[HSE06] Mn4CoNiAl2 (#115) (remark: doubtful): magnetic moment = 0.4 μB/atom
[HISS] Cs2PaF7 (#15), (001) surface plane, 10.4-Å-thick slab: calculated direct gap Eg,dir = 7.386 eV
[PBEsol] stishovite (SiO2) (P42/mnm), Se substituting for Si, 6.25% Se: calculated widest DOS gap near the Fermi level EF = 3.812 eV, calculated occupied-unoccupied gap = 3.812 eV; vs experiment: undoped SiO2 (P42/mnm): optical gap 8.75 eV (single crystal, 290 K, optical absorption threshold)
[PBEsol] SrYZn2Ga2 (#164), neutral Ga-on-Zn antisite (GaZn), 24-site supercell: mean density of states in a window of roughly ±0.4 eV centred on EF = 0.390 states/eV per atom
[PBEsol] Ru3Rh2Co5 (#156) (remark: doubtful): lattice parameter along the a axis = 2.614 Å, lattice constant c = 20.34 Å
[HSE06] AuAl (P63/mcm), (0001) surface, 4.8 Å film (remark: doubtful): work function = 4.5 eV
[r2SCAN] rutile vanadium(IV) oxide, Ti-on-vanadium substitution (Ti_V), 1 in every 8 substituted: ΔE_sub = -1.9 eV
[PBEsol] IrAlO4 (#109), neutral N interstitial (N_i), 48-site supercell: mean density of states in a window of roughly ±0.4 eV centred on EF = 0.345 states/eV per atom
[PET-OMat-S (machine-learned potential)] Zr5AlSn2 (#15), neutral Zr-on-Al antisite (ZrAl), 32-site supercell, all Δμ = 0 relative to the elemental phases: energy of formation = 1.9 eV
[HSE06] Ga6AsSb5 (R3), Si substituting for Ga (site 4 of 4), 1 in 12: calculated widest DOS gap near the Fermi level EF = 0.409 eV, calculated occupied-unoccupied gap = 0.000 eV
[MS0] LiSr2SiO4F (#11), Pt-on-Li substitution (PtLi), 1 in every 4 substituted (remark: doubtful: it includes the strain energy of another functional's geometry): ΔE_sub = 6.8 eV
[r2SCAN+SOC] Ca6AuSb2 (P-62m), (10-10) surface, 7.1 Å film: work function = 2.9 eV
[HISS] CaMgP2Se6, neutral Se vacancy (VSe) in a sheet, 30-site supercell: calculated widest DOS gap near the Fermi level EF = 3.502 eV, calculated occupied-unoccupied gap = 3.502 eV
[LDA] CaMg4Rh (#51), Cd-on-Mg substitution (CdMg) (6-fold site), 1 in every 16 substituted: mean density of states in a window of roughly ±0.4 eV centred on EF = 0.511 states/eV per atom
[PBEsol] YZr2Ga (#63), (010) surface plane, 10.3-Å-thick slab: surface energy = 0.9 J/m^2
[r2SCAN] InGa5Al2N8 (#115), neutral N vacancy (VN) (next to 1 Al, 2 Ga and 1 In), 32-site supercell, all Δμ = 0 relative to the elemental phases: energy of formation = 3.8 eV
[PBEsol] Ta5TiWCo5 (#8) (remark: not the ground state): volume per atom = 14 A^3/atom
[PBEsol] Y2FeIrGa4 (Amm2) (remark: not the ground state): mean density of states in a window of roughly ±0.4 eV centred on EF = 0.758 states/eV per atom, spin polarization near EF = -29.30 %, largest on-site spin moment = 1.866 Bohr magnetons
[HSE06] LaAg8Te6 (#148): mean density of states in a window of roughly ±0.4 eV centred on EF = 0.313 states/eV per atom
[EAM (force field)] TaW7 (#115): volume per atom = 17 A^3/atom
[r2SCAN+SOC] Sr2Pt2In (#15), (010) surface plane, 11.9-Å-thick slab (remark: doubtful: it includes the strain energy of another functional's geometry): surface energy = 1.0 J/m^2
[TPSS] Nb2TiGe2 (#127): mean density of states in a window of roughly ±0.4 eV centred on EF = 0.423 states/eV per atom
[PBEsol] Sc3NiGa2Al3 (#157): mean density of states in a window of roughly ±0.4 eV centred on EF = 0.338 states/eV per atom
[HSE06] ScCuIn (#194), (11-20) surface plane, 9.0-Å-thick slab: work function = 4.3 eV
[r2SCAN] HfCoSi (#62), Al-on-Co substitution (AlCo), 1 in every 8 substituted: mean density of states in a window of roughly ±0.4 eV centred on EF = 0.585 states/eV per atom
[vdW-DF-cx] TiVCl6 (#12), Zr-on-vanadium substitution (Zr_V), 1 in every 4 substituted (remark: doubtful: it includes the strain energy of another functional's geometry): ΔE_sub = -2.2 eV
[MACE-MPA-0 (machine-learned potential)] HfV2Mo3Si3 (#38): polycrystalline shear modulus in the Voigt-Reuss-Hill approximation = 93.02 GPa, Young's modulus E in the Hill approximation = 242.9 GPa, frequency of the highest optical mode at Γ in the computed cell = 442.9 cm^-1, E_mix (ref. HfMoSi and VMoSi, both P-62m) = 17.59 meV per atom, isotropic Poisson ratio (VRH) = 0.305, vL (polycrystal) = 6.424 km/s
[r2SCAN] InGa5P6 (P-4m2), neutral In-on-P antisite (site 1 of 3), 24-atom cell, from the pure elements: energy of formation = 3.1 eV
[HSE12s] La2AlSi, (110)-cut slab, ~10 Å thick, indexed on the ordered crystal's axes, outermost La replaced by Y: work function = 3.1 eV
[HISS] TaAlB (#63), (001) surface plane, 6.2-Å-thick slab (remark: doubtful): work function = 4.2 eV
[vdW-DF-cx] Cu2SiS2Se (Imm2), (010) surface, 16.5 Å film: electron affinity = 4.1 eV
[rVV10] ZrMo2O8 (C2/m), Ta substituting for Mo, 1 in 8: total spin moment ms of the cell = 1 Bohr magnetons, largest on-site spin moment = 0.590 Bohr magnetons